First-principles data

Q: What does r2SCAN give for Fe3Co2 (space group R-3m)?
A: The computed band-gap energy is 0.00 eV.

Q: What does HSE06 give for Zn3TeO6 (zinc orthotellurate) (space group R3)?
A: The computed band-gap energy is 3.25 eV.

Task: estimate the r2SCAN+rVV10 result for FeSnAs (space group Fmmm).
Answer: computed band-gap energy 0.00 eV

Q: What does r2SCAN+rVV10 give for Zr2OSe3 (space group P21/m)?
A: The computed band-gap energy is 0.46 eV.

Task: estimate the r2SCAN+rVV10 result for Ag3ScZrTe5 (space group P2_1/m) (remark: without spin-orbit coupling).
Answer: computed band-gap energy 0.11 eV

Q: What does HSE06 give for SrMn2P2 (space group Pnma)?
A: The computed band-gap energy is 1.68 eV.

Q: What does HSE06 give for ThCuAsSe (space group P3m1)?
A: The computed band-gap energy is 1.58 eV.

Q: What does r2SCAN+rVV10 give for Cu2ZnO2 (space group P212121)?
A: The computed band-gap energy is 1.00 eV.

Q: What does HSE06 give for La3SbTe3 (space group R3c)?
A: The computed band-gap energy is 0.99 eV.

In the lab, BaTiS3 (quasi-1D hexagonal, P63cm) shows a band gap of 0.35 eV (polarised infrared transmission).
Task: estimate the G0W0 with spin-orbit coupling result for BaTiS3 (barium titanium sulfide) (space group Pnma).
Answer: computed band-gap energy 1.11 eV

Q: What does G0W0 with spin-orbit coupling give for Bi2ZnTiO6 (bismuth zinc titanate) (space group P3)?
A: The computed band-gap energy is 4.36 eV.

Q: What does r2SCAN give for paracelsian-type SrGa2Si2O8?
A: The computed band-gap energy is 4.77 eV.

Task: estimate the r2SCAN result for CaAgSi (space group Imm2).
Answer: computed band-gap energy 0.00 eV

Q: What does HSE06 give for SnTc2O6 (space group P4_2/mnm)?
A: The computed band-gap energy is 2.57 eV.

In the lab, SrCuO2 (phase not stated) shows an optical gap of 1.8 eV.
Q: What does HSE06 give for SrCuO2 (space group P4_2/mmc)?
A: The computed band-gap energy is 2.39 eV.

Q: What does HSE06 give for Na4Cu2NiF10 (space group P-1)?
A: The computed band-gap energy is 4.22 eV.

Task: estimate the r2SCANh result for Ba13Se9S3 (space group R3).
Answer: computed band-gap energy 0.14 eV

Q: What does HSE06 give for Ca3Al2As4 (space group C2/m)?
A: The computed band-gap energy is 1.31 eV.

Q: What does r2SCAN give for GdAl22O34 (space group P-1)?
A: The computed band-gap energy is 0.31 eV.

Task: estimate the G0W0 with spin-orbit coupling result for CsRbKAuPb3Sn (space group Pmn2_1).
Answer: computed band-gap energy 1.07 eV

Task: estimate the r2SCAN+rVV10 result for NbCuAu4As2 (space group C2/m) (non-spin-polarized).
Answer: computed band-gap energy 0.00 eV

Task: estimate the HSE06 result for Mg2MnWN4 (space group Pmn2_1).
Answer: computed band-gap energy 3.94 eV

Q: What does HSE06 give for LiNdCu2O4 (space group P42/mmc) (remark: 4f levels left out)?
A: The computed band-gap energy is 2.66 eV.

Q: What does HSE06 give for Fe2CH4S3 (space group Cmcm)?
A: The computed band-gap energy is 1.79 eV.